Crystal	Symmetry	System	measured	Theory	Remark	Result
monoclinic MgZnO2	C2/m	-	-	r2SCAN meta-GGA	-	distance from zinc to the closest atom in its first coordination shell 2.124 Å; longest Zn bond length in the first coordination shell 2.134 Å
cubic Mg3SnO	Pm-3m	-	-	DFT (PBE)	-	formation energy from the elements -1.0 eV/atom
In2AlSb2As	P3m1	-1.2% biaxial strain in the (0001) plane	-	DFT (PBEsol)	-	E_strained − E_unstrained 3.411 meV/atom; average of the two in-plane principal stresses (tension taken as positive) -1.317 GPa
monoclinic Sn4S5Se3	Pm	-	-	PBE+D3(BJ)	-	density 5.094 g/cm3; nearest-neighbor distance averaged over all atoms 2.622 Å; cell parameter a 6.456 Å; b-axis lattice constant 3.734 Å; cell length c 11.79 Å; β (conventional cell) 90.22 °
orthorhombic K2TaNbO6	Pmm2	-	-	DFT (PBE)	-	cell parameter a 4.012 Å; b-axis lattice constant 8.025 Å; cell length c 4.106 Å; density 5.627 g/cm3
orthorhombic WMo5C6	Amm2	-	-	PBE+SOC	-	electronic density of states near the Fermi level (within about 0.4 eV) 0.217 states/eV per atom
trigonal CoPtAl2	P3m1	-	-	DFT (PBEsol)	doubtful	net magnetization 0.3 μB per atom
hexagonal CdZnSe2	P63mc	+3% biaxial strain in the (0001) plane, other dimensions held	unstrained CdZnSe2 (alloy, F-43m): band gap = 2.1 eV (experimental value quoted from Adachi's 2009 compilation)	HSE06@PBE	-	computed band gap 1.5 eV
AgPdGa6	P4/mmm	-	-	r2SCAN meta-GGA	doubtful	electronic density of states near the Fermi level (within about 0.2 eV) 0.288 states/eV per atom
In3GaTe2Se2	P3m1	+2% uniaxial strain along [1-100], other dimensions held	-	PBE+D3(BJ)	-	E_strained − E_unstrained 1.946 meV/atom; uniaxial stress (+ tensile, − compressive) 1.200 GPa
orthorhombic W2TeO9	Cmmm	at 10 GPa	-	WC	-	computed band gap 0.6 eV
hexagonal HgCuAl2O4	P-6m2	-	-	SevenNet-l3i5 (machine-learned potential)	-	bulk modulus B 134 GPa